{"compound": "lanthanum antimonide (LaSb)", "system": "slab model of the (001) surface, ca. 13 Å thick, outermost lanthanum exchanged for lutetium", "method": "PBE", "mean distance to the nearest neighbour [Å]": 3.113, "height between the outermost atoms [Å]": 9.818, "distance from a replaced site to the nearest atom of the rest of the film [Å]": 2.979}
{"compound": "AgLi4Cl3Br2", "space_group": "Immm, #71", "method": "PBEsol", "mean electron mass [electron masses]": 0.48}
{"compound": "anatase-type tin dioxide", "method": "r2SCAN", "remark": "doubtful: it includes the strain energy of another functional's geometry", "energy of formation [eV per atom]": -1.87, "expt.": "SnO2 (rutile, P42/mnm): formation enthalpy -138.8 kcal/mol"}
{"compound": "Al3N2As(11-20) slab", "space_group": "P3m1, #156", "system": "t_film = 4.9 Å", "method": "PBEsol", "mean distance to the nearest neighbour [Å]": 1.952, "distance between the film's outermost nuclei [Å]": 4.636, "shortest distance between two atoms [Å]": 1.819}
{"compound": "BiSbSeTe2", "system": "neutral Te vacancy defect (Vac_Te) (next to 2 Bi and 1 Sb) in a sheet, supercell size: 20 atoms", "method": "PBEsol", "theoretical widest gap near the Fermi level [eV]": 0.530, "theoretical gap between filled and empty levels [eV]": 0.530}
{"compound": "SnSiO4", "space_group": "Pmn21", "system": "(100) surface, 7.4 Å film", "method": "HSE06@PBE", "theoretical band gap [eV]": 2.24}
{"compound": "Mg4ZnO5", "space_group": "C2/m", "method": "PBEsol", "energy of formation [eV per atom]": -2.54}
{"compound": "manganese molybdate (MnMoO4)", "space_group": "P2/c, #13", "system": "(001) face, t_film = 7.1 Å", "method": "LDA", "remark": "not the ground state", "net moment [μB per atom]": 0.54}
{"compound": "Al2IrFe", "space_group": "Fm-3m, #225", "method": "PBEsol", "volume [Å³ per atom]": 12.5}
{"compound": "FeCo(010) slab", "space_group": "Cmmm, #65", "system": "t_film = 16.2 Å", "method": "PBE", "surface energy [J/m²]": 2.28}
{"compound": "Ga4Ru3", "space_group": "C2/m, #12", "system": "Ag on the Ru site (Ag_Ru) (8-fold site), doped with 16.7% silver and biaxially strained by -0.5% in the (100) plane", "method": "PW91", "density of states within about 0.4 eV of the Fermi level [states/eV per atom]": 0.648}
{"compound": "MoTe4Br", "space_group": "P-1, #2", "method": "r²SCAN+D3(BJ)", "volume [Å³ per atom]": 30.4}
{"compound": "BiSbTe3", "space_group": "C2/m, #12", "system": "2D form, 1L", "method": "PBE+D3(BJ)", "cleavage energy [J/m²]": 0.45}
{"compound": "ordered W0.5Mo0.5S2", "system": "neutral W-on-Mo antisite defect (W_Mo) in a sheet, supercell size: 36 atoms", "method": "HSE06", "theoretical widest gap near the Fermi level [eV]": 2.273, "theoretical gap between filled and empty levels [eV]": 2.273}
{"compound": "Al2Ga3InN6", "space_group": "Cm, #8", "system": "neutral Al-on-Ga antisite defect (Al_Ga) (site 1 of 3), supercell size: 24 atoms", "method": "LDA", "theoretical widest gap near the Fermi level [eV]": 1.682, "theoretical gap between filled and empty levels [eV]": 1.682}
{"compound": "O3-type NaCrS2", "space_group": "R-3m", "system": "(11-20) surface, 5.3 Å film", "method": "PBE", "work function [eV]": 3.57}
{"compound": "ordered NiGe0.5Si0.5", "space_group": "P21, #4", "method": "PBEsol", "density of states within about 0.2 eV of the Fermi level [states/eV per atom]": 0.389}
{"compound": "V3B2(100) slab", "space_group": "P4/mbm, #127", "system": "t_film = 11.4 Å", "method": "PBEsol", "work function [eV]": 4.18}
{"compound": "ZnCdGeSiO6", "space_group": "Pc", "method": "PBEsol", "energy of formation [eV per atom]": -1.75}
{"compound": "monoclinic InSe", "space_group": "C2/m", "system": "sheet, 2 layers", "method": "PBE+D3", "theoretical band gap [eV]": 1.49, "expt.": "InSe (R3m): optical gap 2.84 eV (nanostructure, 1 layer, 300 K, Photoluminescence)"}
{"compound": "Ta2O5", "space_group": "Cmmm", "system": "(010) surface, 13.0 Å film", "method": "HSE06@PBE", "ionization potential [eV]": 6.82}
{"compound": "CV2", "system": "(10-10) film, about 10 Å thick", "method": "PBEsol", "work function [eV]": 3.30}
{"compound": "Ge2SbAsTe5", "space_group": "P3m1, #156", "system": "neutral Ge vacancy defect (Vac_Ge) (site 2 of 2), 36-atom host supercell, chemical potentials taken from the elemental phases", "method": "rev-vdW-DF2", "defect formation energy [eV]": 0.41}
{"compound": "Mg2SO", "space_group": "P4/mmm, #123", "method": "PBE+D3(BJ)", "remark": "doubtful: it includes the strain energy of another functional's geometry", "energy of formation [eV per atom]": -1.85}
{"compound": "ordered PbTe0.5S0.5", "space_group": "P4/mmm, #123", "method": "rSCAN", "volume [Å³ per atom]": 30.9}
{"compound": "ordered Mg0.5Zn0.5O(010) slab", "space_group": "Pmc21, #26", "system": "t_film = 11.2 Å", "method": "PBEsol", "electron affinity [eV]": 3.49}
{"compound": "NiCoGeSi(010) slab", "space_group": "Pmc21, #26", "system": "t_film = 11.6 Å", "method": "PBEsol", "work function [eV]": 4.42}
{"compound": "AlGaCl6", "system": "Hg substituting for Ga in a sheet, 1 in 4", "method": "SevenNet-l3i5 (machine-learned potential)", "substitution energy [eV]": 2.43}
{"compound": "SnSTe", "space_group": "P3m1, #156", "system": "2D form, 2-layer stack", "method": "rev-vdW-DF2", "cleavage energy [J/m²]": 0.33}
{"compound": "ordered Cd0.25Zn0.75S", "space_group": "P-43m, #215", "method": "PBE0@PBE", "theoretical widest gap near the Fermi level [eV]": 3.458, "theoretical gap between filled and empty levels [eV]": 3.458, "expt.": "Cd0.25Zn0.75S (alloy, P63mc): band gap 3.2 eV (film, optical absorption)"}
{"compound": "Ga6TeSe2S3", "system": "sheet", "method": "PBE", "remark": "doubtful: the cell and its end members may not have kept one structure", "energy of mixing from Ga2SeS and Ga2TeS as such sheets [meV/atom]": -2.926}
{"compound": "ZrHfCN", "space_group": "R3m, #160", "system": "neutral C-on-N antisite defect (C_N), supercell size: 28 atoms", "method": "LDA", "density of states within about 0.4 eV of the Fermi level [states/eV per atom]": 0.232}